First-principles data

## CaBi2TiO6 [R3]
r²SCAN results
calculated density: 7.088 g/cm³
avg. NN distance r$_{NN}$: 2.079 Å
unit-cell edge length a: 5.800 Å
unit cell dimension c: 14.52 Å
mean distance between the titanium site and the 3 closest atoms: 1.899 Å

## Ru$_3$Pt [Imm2, #44]
r²SCAN results
calculated density: 14.86 g/cm³
avg. NN distance r$_{NN}$: 2.651 Å
unit-cell edge length a: 2.726 Å
cell parameter along the b axis: 8.657 Å
unit cell dimension c: 4.721 Å
mean distance between the platinum site and the 12 closest atoms: 2.705 Å

## NaAgSe [Cmme, #67]
GGA-PBEsol results
formation energy from the elements: -0.5 eV/atom

## HfSiO4 [I41/amd], -1% uniaxial strain along [001]
AM05 results
mean atomic volume: 11 Å^3/atom
experimental value: unstrained HfSiO4 (I41/amd): volume 10.73 Å³/atom (diffraction)